First-principles data

orpiment (arsenic trisulfide) (P2$_1$/c) | PBE+D3 | lattice constant a 4.050 Å | lattice constant b 9.390 Å | lattice constant c 12.218 Å | cell angle β 108.90 degrees [experimental value: a = 4.22, b = 9.57, c = 11.46 Å (monoclinic layered orpiment, powder XRD, on the paper's own axes)]
uraninite (uranium dioxide) | optB86b-vdW | bulk modulus 212 GPa [experimental value: bulk modulus = 212.7 GPa (fluorite, single crystal, from stiffness constants)]
paraelectric SbSI (Pnma) | HSE06 | lattice constant a 9.001 Å | lattice constant b 4.087 Å | lattice constant c 10.752 Å [experimental value: a = 8.52, b = 4.1, c = 10.13 Å (diffraction, on the paper's own axes)]
rock-salt sodium bromide (Fm-3m), lattice parameters and atomic positions from r2SCAN+rVV10 | G0W0 from HSE06 | theoretical band gap 7.5 eV [experimental value: band gap = 7.5 eV (rock-salt, approximate)]
rutile-type ruthenium dioxide | HSEsol | formation energy -1.1 eV per atom [experimental value: formation enthalpy = -304.6 kJ/mol (298 K)]
K3B6O10Br (R3m) | vdW-DF-cx | lattice constant a 10.155 Å | lattice constant c 8.824 Å [experimental value: a = 10.115, c = 8.859 Å (single crystal)]
calcite-type cadmium carbonate | LAK | lattice constant a 4.981 Å | lattice constant c 16.447 Å [experimental value: a = 4.92, c = 16.298 Å (calcite type (otavite), 299 K, X-ray diffraction)]
antifluorite Na2S (Fm-3m) | HSE06+D3 | volume 21 Å³ per atom [experimental value: volume = 23.39 Å³/atom (diffraction)]
iron oxychloride (FeOCl) (Pmmn) | revPBE+D3 (remark: D3 may have made this false; in its own antiferromagnetic order) | net magnetic moment 0.0 μB per atom
tellurium tetrachloride (TeCl$_4$) (C2/c) | PET-OMat (a learned potential that was trained on PBE), at its own relaxed structure and not DFT's | formation energy -0.6 eV per atom [experimental value: formation enthalpy = -326.4 kJ/mol (298 K)]
L12 FeNi$_3$ (Pm-3m) | LDA | lattice constant a 3.447 Å [experimental value: a = 3.552 Å (ordered Cu3Au type)]
Ga$_4$SnSe$_7$ (Pc) | OFR2 | lattice constant a 7.570 Å | lattice constant b 6.664 Å | lattice constant c 13.013 Å | cell angle β 106.87 degrees [experimental value: a = 7.577, b = 6.666, c = 13.023 Å (293 K, X-ray diffraction, on the paper's own axes)]